compound & space group & system & theory & remark & result & experimental value \\
\hline
alpha-Mg2V2O7 & P21/c & -1% uniaxial strain along [010] & HSE06 & - & calculated smallest direct gap 4.932 eV; energy relative to the unstrained cell 0.511 meV/atom; uniaxial stress, positive in tension -1.422 GPa & - \\
tetragonal scheelite BiVO₄ & - & - & GLLB-SC & - & calculated smallest direct gap 3.579 eV & - \\
HfPtS₃Te & P3m1 & uniaxial strain ∥ [0001]: +1.5% & TPSS & - & calculated smallest direct gap 0.983 eV & - \\
Ag3AsSe3 & R3c & - & HSE06@PBE & - & calculated smallest direct gap 1.790 eV & - \\
MgPb₃Sn₂Te₆ & P3m1 & - & PBE0 & - & calculated smallest direct gap 1.345 eV & - \\
ordered InTa₀.₅Nb₀.₅O₄ & P2 & - & GLLB-SC & - & calculated smallest direct gap 6.071 eV & - \\
C4H6Cl10Ge4 & P-1 & on the lattice of C4H6Cl10Si4 & DD-RSH-CAM & - & calculated smallest direct gap 7.256 eV & - \\
AlGeTaO₆ & P4₂nm & - & revPBE0 & - & calculated smallest direct gap 4.512 eV & - \\
CFN & Imm2 & - & HSE06+D3 & doubtful & calculated smallest direct gap 7.858 eV; hole mass (harmonic mean over directions) 4.485 m_e & - \\
kesterite-type Cu₂ZnSnSe₄ & - & - & HSE06 & - & calculated smallest direct gap 0.901 eV & band gap = 1.0 eV \\
ordered NaGaSe₀.₅Te₁.₅ & Fmm2 & - & HSE06 & - & calculated smallest direct gap 1.345 eV & - \\
scheelite-type YVO₄ & - & [001] axis strained by -4.5%, remaining dimensions unchanged & WC & - & calculated smallest direct gap 2.875 eV & unstrained YVO4 (zircon, I41/amd): band gap = 3.8 eV (single crystal, optical absorption and reflectance) \\
HfPt₂S₂Se₄ & P3m1 & biaxially strained by -0.8% in the (0001) plane & HSE06+D3 & - & calculated smallest direct gap 1.630 eV; energy relative to the unstrained cell 1.697 meV/atom; mean in-plane stress, positive in tension -1.460 GPa & - \\
SrCaF4 & Cmcm & - & HSE06 & - & calculated smallest direct gap 7.449 eV & - \\
Cs₂AuBi & Cmcm & - & DD-RSH-CAM & - & calculated smallest direct gap 1.416 eV & - \\
BaYAlO4 & Imma & - & PBE0 & - & calculated smallest direct gap 5.071 eV & - \\
ordered Cd₀.₄Zn₀.₆Se₀.₆Te₀.₄ & R3m & cell parameters taken from Hg₂Zn₃Se₃Te₂ & HSE06 & - & calculated smallest direct gap 0.823 eV & - \\
high-temperature BaSiO₃ & - & biaxially strained by +2.4% in the (001) plane & HSE06 & - & calculated smallest direct gap 6.334 eV; median energy of the optical transitions 13.02 eV & - \\
ordered PtGeTe₀.₅Se₀.₅ & P2₁ & - & HSE06 & - & calculated smallest direct gap 1.048 eV & - \\
ordered CuSr₀.₅Ca₀.₅MgSiN₃ & C2 & - & HSE06 & - & calculated smallest direct gap 3.051 eV & - \\
LiCd₂GaS₄ & I4̄ & biaxially strained by +1.5% in the (001) plane & HSE06 & - & calculated smallest direct gap 2.929 eV; hole mass (harmonic mean over directions) 0.639 m_e; energy relative to the unstrained cell 1.909 meV/atom; mean in-plane stress, positive in tension 0.918 GPa & - \\
Ba₂PbSi₂O₇ & I4/mmm & at 10 GPa & rSCAN & - & calculated smallest direct gap 3.398 eV & - \\
Ag2POF5 & Imm2 & on the lattice of Ag2AsOF5 & DD-PBE0 & - & calculated smallest direct gap 6.468 eV & - \\
Ca2H3Br & P-3m1 & +1.6% uniaxial strain along [0001] & HSE06 & - & calculated smallest direct gap 2.901 eV; energy relative to the unstrained cell 0.845 meV/atom; uniaxial stress, positive in tension 1.239 GPa & - \\